crystal & symmetry & system & functional & result & observed \\
\hline
Ca2AsH & P4/nmm & - & HSE03 & calculated smallest direct gap 2.045 eV & - \\
NaAgF2 & C2/m & - & r²SCAN & calculated smallest direct gap 3.599 eV & - \\
MoSSe & R3m & 2D sheet, 2 layers thick & HSE06+D3 & calculated smallest direct gap 2.122 eV; hole mass (harmonic mean over directions) 0.981 m_e & - \\
scheelite-type ReNaO$_4$ & - & (001) face, 8.7-Å-thick slab & HSE06@PBE & calculated smallest direct gap 5.229 eV & - \\
MgBe2P2 & P-3m1 & (11-20) surface, 5.4 Å film & HSEsol & calculated smallest direct gap 1.562 eV & - \\
AgHg2AlS4 & I-42m & (100) surface, 8.6 Å film & HSE & calculated smallest direct gap 2.581 eV & - \\
BrN$_{3}$Pb & Pnma & (010) facet, 4.2 Å thick film & r2SCAN+rVV10 & calculated smallest direct gap 3.378 eV & - \\
RaMg$_2$S$_3$ (radium magnesium sulfide) & Immm & - & HISS & calculated smallest direct gap 4.083 eV & - \\
PbClI & P3m1 & 2D sheet, 2 layers thick & HSE & calculated smallest direct gap 3.695 eV & - \\
AcAt$_3$ & P6$_3$/m & (0001) face, 12.3-Å-thick slab & SCAN+rVV10 & calculated smallest direct gap 2.742 eV & - \\
Ga$_2$AlN$_3$ (gallium aluminum nitride) & C222$_1$ & (110) face, 12.7-Å-thick slab & HSE & calculated smallest direct gap 0.918 eV & Ga2AlN3 (alloy, P63mc): band gap = 4.09 eV (film, photoluminescence peak) \\
Ag$_2$ZrCl$_6$ (silver zirconium chloride) & R$\bar{3}$ & (11$\bar{2}$0) face, 9.9-Å-thick slab & HSE & calculated smallest direct gap 3.885 eV & - \\
Sr2YTaO6 & P21/c & (010) surface, 5.9 Å film & GGA-PBEsol & calculated smallest direct gap 3.243 eV & bulk Sr2YTaO6 (P21/c): band gap = 4.7 eV (powder, diffuse reflectance) \\
SnGeSi$_4$ & I$\bar{4}$m2 & (100) face, H-terminated 4.0 Å slab & HSE & calculated smallest direct gap 2.211 eV; surface energy relative to the bulk and H2 molecules 0.160 J/m² & - \\
InB$_3$N$_4$ & P3m1 & (11$\bar{2}$0) face, 6.9-Å-thick slab & HSE12s & calculated smallest direct gap 1.167 eV & - \\
Bi$_2$Sr$_2$O$_2$S$_3$ & C2/m & - & r²SCAN & calculated smallest direct gap 1.884 eV & - \\
Ba$_2$GeO$_2$S$_2$ & P2$_1$/m & - & HSE & calculated smallest direct gap 4.101 eV & - \\
Al$_3$In$_2$P$_3$Sb$_2$ & R3m & - & HISS & calculated smallest direct gap 0.563 eV; hole mass (harmonic mean over directions) 0.231 m_e & - \\
Ca$_2$MoO$_5$ (calcium molybdenum oxide) & C2 & (100) face, 12.9-Å-thick slab & HSEsol & calculated smallest direct gap 4.179 eV & - \\
FrNaH$_2$ (francium sodium hydride) & P4/nmm & (100) face, 18.0-Å-thick slab & HISS & calculated smallest direct gap 3.670 eV & - \\
InAl3PAs3 & P3m1 & (11-20) surface, 8.1 Å film & HISS & calculated smallest direct gap 2.581 eV & - \\
BeCd2O3 & Cmc21 & - & GGA-PBEsol & calculated smallest direct gap 0.960 eV & - \\
Ga$_2$Ag$_2$SSe$_3$ & C2 & - & HSE & calculated smallest direct gap 1.588 eV & - \\
HfS$_{6}$SnTi & Cm & two-dimensional structure, 2L & LDA & calculated smallest direct gap 0.744 eV & - \\